{"compound": "MgHfO3", "space_group": "P4mm", "system": "on the lattice of MgTiO3", "method": "PBEsol0", "calculated VBM–CBM gap [eV]": 4.21}
{"compound": "WCo6", "space_group": "I4/mmm", "method": "DFT-PBEsol", "calculated VBM–CBM gap [eV]": 0.00}
{"compound": "moncheite (PtTe₂)", "system": "-1.5% biaxial strain in the (10-10) plane", "method": "DFT (r2SCAN)", "calculated VBM–CBM gap [eV]": 0.00, "expt.": "PtTe2 (1T monolayer, P-3m1): band gap = 0.51 eV (monolayer, film, scanning tunneling spectroscopy)"}
{"compound": "MgZnO2", "space_group": "Cm", "system": "Cm order with 50% unlike pairs", "method": "mBJ", "calculated VBM–CBM gap [eV]": 3.72, "expt.": "Mg0.5Zn0.5O (alloy): band gap = 4.5 eV (film, metastable solid solution)"}
{"compound": "TlCl", "space_group": "Fm3̄m", "system": "+0.75% uniaxial strain along [001]", "method": "DFT-PBEsol", "calculated VBM–CBM gap [eV]": 2.43, "expt.": "unstrained TlCl (Pm-3m): band gap = 3.2 eV (single crystal, luminescence excitation spectra)"}
{"compound": "WSnS₄", "space_group": "P6̄m2", "method": "vdW-DF-cx", "remark": "doubtful: so small a gap may close between the k-points", "calculated VBM–CBM gap [eV]": 0.02}
{"compound": "SnSiO₄", "space_group": "C222₁", "method": "mBJ", "calculated VBM–CBM gap [eV]": 5.12}
{"compound": "In₃AlGaAs₅", "space_group": "Cm", "method": "HSE06@PBE", "calculated VBM–CBM gap [eV]": 0.85}
{"compound": "B₂NP", "space_group": "R3m", "system": "+3% biaxial strain in the (0001) plane, other dimensions held", "method": "DFT (r2SCAN)", "calculated VBM–CBM gap [eV]": 0.88}
{"compound": "cubic perovskite BaTiO₃", "system": "+2.4% biaxial strain in the (001) plane, other dimensions held", "method": "DFT (r2SCAN)", "calculated VBM–CBM gap [eV]": 2.02, "expt.": "unstrained BaTiO3 (Pm-3m): band gap = 3.41 eV (thermal gap from high-temperature equilibrium conductivity (above 600 C), conductivity minimum vs PO2)"}
{"compound": "K2NaAlF6", "space_group": "Fm-3m", "system": "+3% biaxial strain in the (110) plane", "method": "revPBE+D3(BJ)", "calculated VBM–CBM gap [eV]": 6.93}
{"compound": "stishovite (SiO₂)", "space_group": "P4₂/mnm", "method": "PBEsol+D3(BJ)", "calculated VBM–CBM gap [eV]": 5.57, "expt.": "optical gap = 8.75 eV (single crystal, 290 K, optical absorption threshold)"}